Simulation summary

We ran PBE+U on VF2 (space group P42/mnm) (-1% biaxial strain in the (001) plane) and found that its total magnetic moment per atom is 1.00 μB per atom.

When SbVF8 (space group C2/m) is calculated with DFT-PBE, the total magnetic moment per atom is 0.10 μB per atom.

When Ni2OSBr2 (space group Pmm2) is calculated with optB88-vdW, the total magnetic moment per atom is 0.07 μB per atom.

When VSnS2Se2 (space group P3m1) ((0001) in-plane biaxial strain of -0.8%) is calculated with rev-vdW-DF2, the total magnetic moment per atom is 0.17 μB per atom.

When iron monoantimonide (space group Cmcm) is calculated with DFT-r2SCAN, the total magnetic moment per atom is 0.00 μB per atom.

We ran DFT (LDA) on MnCo3 (space group P63/mmc) (remark: doubtful) and found that its total magnetic moment per atom is 0.04 μB per atom. In the lab, Co0.75Mn0.25 (alloy, Fm-3m) shows a saturation moment per atom of 0.5 μB (magnetisation).

We ran PBE+U on AgCoGaF6 (space group P321) and found that its total magnetic moment per atom is 0.33 μB per atom.

We ran MS2 on VNbO4 (space group P-4m2) and found that its total magnetic moment per atom is 0.33 μB per atom.

We ran DFT-r2SCAN on Mn4Co3O8 (space group C2/m) and found that its total magnetic moment per atom is 0.33 μB per atom.

We ran DFT-r2SCAN on Mg2NiRhO5 (space group Cc) and found that its total magnetic moment per atom is 0.33 μB per atom.

We ran DFT (LDA) on rutile VO2 (space group P42/mnm) (-2.4% uniaxial strain along [001]) and found that its total magnetic moment per atom is 0.26 μB per atom.

When fcc cobalt metal is calculated with DFT-PBEsol, the total magnetic moment per atom is 1.63 μB per atom. As measured, it has a saturation moment per atom of 1.7 μB (close-packed cubic).

When inverse Heusler Mn2RuSi (space group F-43m) is calculated with DFT-PBEsol (remark: doubtful), the total magnetic moment per atom is 0.50 μB per atom.

When FeCoNi2 (space group Pmma) is calculated with DFT-r2SCAN, the total magnetic moment per atom is 1.48 μB per atom.

When Co2PtNi (space group P4/mmm) is calculated with DFT (LDA), the total magnetic moment per atom is 1.16 μB per atom.

When Co2NiAl (space group Pmmm) (in the Co2PtAl lattice) is calculated with WC, the total magnetic moment per atom is 0.74 μB per atom.

We ran DFT (LDA) on NiN6H12O4 (space group C2/m) (+3.6% uniaxial strain along [010]) and found that its total magnetic moment per atom is 0.09 μB per atom.

We ran PBE+D3(BJ) on WVS4 (space group P-6m2) (+1% uniaxial strain along [1-100], other dimensions held) and found that its total magnetic moment per atom is 0.13 μB per atom.

We ran PBE+U on CdZnV2O7 (space group Ima2) and found that its total magnetic moment per atom is 0.00 μB per atom.

When IrMn (space group P4/mmm) ((001) in-plane biaxial strain of -2.4%) is calculated with SCAN, the total magnetic moment per atom is 0.00 μB per atom.

We ran DFT (LDA) on B2 cobalt monosilicide and found that its total magnetic moment per atom is 0.14 μB per atom.

We ran DFT-PBE on Sr2SnRuO6 (space group P4/mmm) and found that its total magnetic moment per atom is 0.20 μB per atom.

When cubic strontium cobaltate ((001) in-plane biaxial strain of -3%) is calculated with rSCAN, the total magnetic moment per atom is 0.53 μB per atom. As measured, unstrained SrCoO3 (cubic perovskite, Pm-3m) has a saturation moment per atom of 0.5 μB.

When K5Fe2VO6 (space group I-42d) is calculated with PBE+U, the total magnetic moment per atom is 0.43 μB per atom.

When Sn2ZrMo2S10 (space group P-3m1) is calculated with DFT (LDA), the total magnetic moment per atom is 0.00 μB per atom.

When CrVS4 (space group P-6m2) (shear strain of +6.75% between the [11-20] and [0001] directions) is calculated with vdW-DF-C09, the total magnetic moment per atom is 0.06 μB per atom.

We ran PBE+U on Gd5Ga2Al (space group I4/mcm) and found that its total magnetic moment per atom is 4.69 μB per atom.

We ran vdW-DF2 on MoVS3Se (space group P3m1) (+0.75% uniaxial strain along [1-100]) and found that its total magnetic moment per atom is 0.14 μB per atom.

When an atomically thin sheet of chromium phosphorus tetrasulfide is calculated with r2SCAN+rVV10, the total magnetic moment per atom is 0.50 μB per atom.

When MnGa2S4 (space group I-4) (spins alternating (101) planes) is calculated with DFT-HSE06, the total magnetic moment per atom is 0.00 μB per atom.

When perovskite yttrium orthochromite is calculated with WC (remark: not the ground state), the total magnetic moment per atom is 0.60 μB per atom.

When gadolinium sesquioxide (space group P-3m1) (in the Y2O3 lattice) is calculated with PBE0, the total magnetic moment per atom is 2.80 μB per atom.